Computed values

Q: What does r²SCAN give for BaPdIn2Sn (space group I4mm)?
A: The K_0 is 57 GPa.

Task: estimate the r²SCAN result for Lu5Pt3 (space group P63/mcm).
Answer: average volume per atom 22 Å3/atom

Q: What does HSE give for Ag2MgGeO4 (space group Pc)?
A: The calculated bandgap energy is 2.1 eV.

Task: estimate the r2SCAN+rVV10 result for MgGa5 (space group P6/mmm).
Answer: density ρ 5.37 g/cm3, energy relative to the most stable decomposition products 219 meV/atom, cohesive energy E_c 2.69 eV per atom and DOS at E_F 0.37 per eV per atom

Q: What does HSE give for CaSiO3 (space group I4/mcm)?
A: The formation energy from the elements is -2.9 eV per atom.
In the lab, CaSiO3 (phase not stated) shows a formation enthalpy of -378.6 kcal/mol (298 K).

Q: What does band alignment (HSE06, as a correction to r2SCAN+rVV10) give for the Ca2GdRuO6 (1 1 1) surface (space group C2/m) (remark: about 1.1 eV less on a face of like energy)?
A: The hybrid-functional (HSE06) hole barrier ΔE_v from InP for the most stable surface is 0.53 eV.

Q: What does r²SCAN give for the Fe3Si2 (10-11) surface (space group R-3m)?
A: The surface formation energy is 1.9 J/m^2.

Q: What does r²SCAN give for the YNi2Si2 (1 0 3) surface (space group I4/mmm) (remark: on (103), with the saddle 0.01 eV below the gas)?
A: The r2SCAN H2(g) dissociative chemisorption barrier is 0 eV.

Q: What does r2SCAN+rVV10 give for AgMg2GaS4 (space group I-42m)?
A: The formation energy from the elements is -1.1 eV per atom.

Q: What does HSE give for Y7Cu3Te12 (space group P1)?
A: The calculated min. direct gap is 1.77 eV and the calculated band gap with SOC is 0.71 eV.

Q: What does r²SCAN give for the LiSc4Pt3 (0 0 1) surface (space group I4/mmm)?
A: The surface formation energy is 1.4 J/m^2.

Task: estimate the r2SCANh result for Ag3BiSe4 (space group P21/c).
Answer: calculated min. direct gap 0.78 eV, density ρ 7.12 g/cm3 and energy relative to the most stable decomposition products 33 meV/atom

Task: estimate the r2SCAN+rVV10 result for Sc8TiN6 (space group R-3).
Answer: shear modulus of elasticity 80 GPa and E 201 GPa

Q: What does r²SCAN give for HfMnNi6 (space group P63/mmc)?
A: The average volume per atom is 12 Å3/atom.

Task: estimate the r²SCAN result for WRu6Ga5 (space group Cmmm).
Answer: formation energy from the elements -0.4 eV per atom

Q: What does r2SCAN+rVV10 give for Na5P3O10 (space group C2/c)?
A: The average volume per atom is 13 Å3/atom.
In the lab, Na5P3O10 (C2/c) shows a volume of 13.08 Å³/atom (diffraction).

Task: estimate the HSE result for La2Ta2(PO4)4(SO4)(SeO4) (space group P1).
Answer: average volume per atom 16 Å3/atom

Task: estimate the r2SCAN+rVV10 result for the BaLa2ZnO5 (2 1 3) surface (space group I4/mcm).
Answer: surface formation energy 1.2 J/m^2

Task: estimate the r2SCAN+rVV10 result for a neutral missing tin atom in Ac2SnTe (space group I41/amd) (under tin-rich conditions).
Answer: defect formation enthalpy ΔH_f 2.5 eV

Task: estimate the r2SCAN+rVV10 result for CdSiN2 (space group Pna21).
Answer: density ρ 5.95 g/cm3, energy relative to the most stable decomposition products -3 meV/atom and cohesive energy E_c 4.72 eV per atom

Q: What does r²SCAN give for chalcopyrite AgGaTe2?
A: The average volume per atom is 31 Å3/atom.
In experiments on it, the volume is 29.51 Å³/atom (diffraction).

Task: estimate the r²SCAN result for Ba7SrAl16O32 (space group P1).
Answer: K_0 91 GPa

Task: estimate the r2SCAN+U result for MnSn(BO3)2 (space group R-3).
Answer: energy cost of the most favourable interchange of two atoms of different species 1.84 eV

Q: What does evGW0 from r2SCAN give for 2H-MoS2 (space group P63/mmc)?
A: The minimum direct band gap (evGW0) is 2.11 eV.

Q: What does r2SCANh give for Cu2SiSe3 (space group Cc)?
A: The average volume per atom is 21 Å3/atom.

Q: What does r²SCAN give for the BaCu2Sb2 (1 1 0) surface (space group P4/nmm)?
A: The surface formation energy is 0.6 J/m^2.

Q: What does RPBE give for the (11-1) surface of Y2Rh2Si (space group C2/c)?
A: The carbon adsorption energy calculated with the RPBE functional is 2.18 eV.

Task: estimate the r²SCAN result for GdCu5In (space group Pnma) (remark: the magnetic order is undecided).
Answer: highest magnetic moment on any atom 7.07 Bohr magnetons, volume magnetization μ_0M 0.80 T, abs((N_↑ − N_↓)/(N_↑ + N_↓)) at E_F 5 % and E(lowest non-FM order) − E(FM) -1 meV per magnetic atom

Q: What does G0W0 from r2SCAN give for GaTiTaO6 (space group P42nm) (start: r²SCAN)?
A: The minimum direct G0W0 band gap (r2SCAN starting point) is 3.79 eV and the smallest vertical gap minus band gap by single-shot GW on r2SCAN orbitals is 0.00 eV.

Task: estimate the r²SCAN result for HfNb2C2 (space group Immm).
Answer: density ρ 9.29 g/cm3, energy relative to the most stable decomposition products 44 meV/atom, cohesive energy E_c 7.64 eV per atom and DOS at E_F 0.27 per eV per atom

Task: estimate the the study of a defect in HSE06 (with r2SCAN+rVV10's lattice and size correction) result for a missing antimony atom in SbAsSe3 (space group Pnma).
Answer: HSE06 donor ionization energy 0.52 eV, HSE06 acceptor ionisation energy of the defect, measured from the top of the valence band 0.47 eV and depth of the deepest CTL from the closest band edge (HSE06 hybrid functional) 0.47 eV

Task: estimate the r²SCAN result for the BaAl11 (1 1 2) surface (space group I41/amd).
Answer: surface formation energy 0.8 J/m^2